First-principles data

Sn3HfO8 [P2, no. 3], at 6 GPa by PET-OMat-S (machine-learned potential) -> atomic volume 12 Å3/atom
Ti3Ca4O10 [I4/mmm, no. 139] by MACE-MPA-0 (machine-learned potential) -> atomic volume 12 Å3/atom
RuCrV2N4 [P3m1, no. 156] by PBEsol -> near-Fermi-level density of states (DOS, window half-width ≈ 0.2 eV) 0.603 states/eV per atom
Cu2SrAsF8 [P-1, no. 2] by PBEsol (remark: doubtful: the average over energy may be far from the value at the Fermi level itself, and can even change the other way) -> near-Fermi-level density of states (DOS, window half-width ≈ 0.4 eV) 0.222 states/eV per atom
cubic perovskite NiTlF3, +1% (110) biaxial strain by MACE-MPA-0 (machine-learned potential) -> atomic volume 14 Å3/atom
Rb2TeO2F4 [I4/m, no. 87] by r2SCAN (remark: doubtful: two programs disagree under PBEsol) -> extinction coefficient k at 193 nm 0.132
Zn2SbV3O8 [R-3m] by r2SCAN (remark: not the ground state) -> total magnetic moment per atom 0.4 Bohr magnetons per atom
Pb3S2Te [Immm, no. 71] by r2SCAN -> direction-averaged hole mass mh (harmonic mean) 0.127 m0
Al3B3N5Sb [Cm, no. 8], at 2.5 GPa by PBEsol+D3(BJ) -> calculated band-gap energy 0.0 eV
GaCe [Cmcm, no. 63] by PBEsol -> a 4.288 Å, unit-cell parameter b 11.03 Å, cell parameter along the c axis 4.071 Å, D_calc 7.238 g/cm3, average nearest-neighbor distance 2.822 Å, shortest Ga–X distance (X in the first shell) 2.573 Å; vs experiment: a = 4.473, b = 11.339, c = 4.201 Å (on the paper's own axes)
InAlBaPo4 [P4_222, no. 93] by PBEsol -> E_f -0.6 eV atom⁻¹
CuFeAg2P2O8 [P-4, no. 81], -1.5% uniaxial deformation along [001] by r2SCAN -> atomic volume 13 Å3/atom
HgAgPS2O2 [C2, no. 5] by r2SCAN -> calculated band-gap energy 1.6 eV
SrMoAsO2 [P4/mmm] by PBEsol+DMFT -> long-time d-shell moment in the paramagnet (maximum over sites) 0.197 μB, largest instantaneous d-shell magnetic moment 1.735 μB, QP mass enhancement 1.161
Ga2Cu3Ag3 [Pmmm, no. 47] by PET-OMat-S (machine-learned potential) -> lowest zone-center optical phonon frequency (negative if imaginary) 49.90 cm-1
lithium metal [Im-3m, no. 229] by r2SCAN+D3(BJ) -> near-Fermi-level density of states (DOS, window half-width ≈ 0.2 eV) 0.433 states/eV per atom, average electron speed at the Fermi level 9.299 10⁵ m/s, Voigt–Reuss–Hill shear modulus 4.31 GPa, VRH Young's modulus 11.74 GPa, elastic modulus C11 14.97 GPa, elastic modulus C12 13.51 GPa; vs experiment: shear modulus = 4.4 GPa (Voigt-Reuss-Hill average of measured elastic constants), Young's modulus = 11.7 GPa (bcc), C11 = 13.4 GPa (single crystal, 298 K), C12 = 11.44 GPa (bcc, single crystal, 298 K)